First-principles data

Crystal & Symmetry & Case & Theory & Electron affinity (EA) [eV] & lab value \\
\hline
(110)-oriented zinc-blende gallium arsenide surface & - & 10.2 Å slab & MS2 & 4.17 & electron affinity 4.07 eV (single crystal, (110) face, photoelectric threshold minus gap) \\
InTe & R3m & sheet, 2 layers & PBE+D3(BJ) & 4.02 & - \\
CuHf$_2$LiSe$_5$ & #63 & 2D sheet, 1 ML & HSE06 & 4.01 & - \\
(110)-oriented silica surface & #82 & 6.3 Å slab & PBEsol & 4.74 & SiO2 (phase not stated): electron affinity 0.9 eV \\
orthorhombic GeS & Pnma & sheet, 2 layers & HSE06@PBE & 3.16 & GeS (Pnma): electron affinity 4.11 eV (photoemission ionisation energy minus band gap) \\
(11$\bar{2}$0)-oriented CuIInP surface & #160 & 14.5 Å slab & LDA & 4.29 & - \\
thallium bismuth telluride & - & thin film exposing the (11$\bar{2}$0) face, thickness of about 11 Å, with substitution of the outermost Bi by Lu & PBEsol & 4.04 & - \\
SnS2 & Fd-3m & (001) surface, 5.2 Å film & HSE06@PBE & 4.40 & SnS2 (2H polytype, hexagonal layered, P-3m1): electron affinity 4.16 eV (single crystal, (001) face, 300 K, IPES and XPS secondary electron cut-off) \\
BiSbSeTe$_2$ & #12 & 2D sheet, 1 ML & r²SCAN+D4 & 4.28 & - \\
S$_2$Se$_4$Sn$_3$ & #12 & 2D sheet, 2-layer-thick film & r2SCAN & 5.24 & - \\
(110)-oriented zinc-blende aluminum phosphide surface & - & 11.6 Å slab & HSE06 & 4.30 & - \\
(11$\bar{2}$0)-oriented As$_2$Ga$_2$InSb surface & #156 & 6.4 Å slab & PBE+D3 & 4.48 & - \\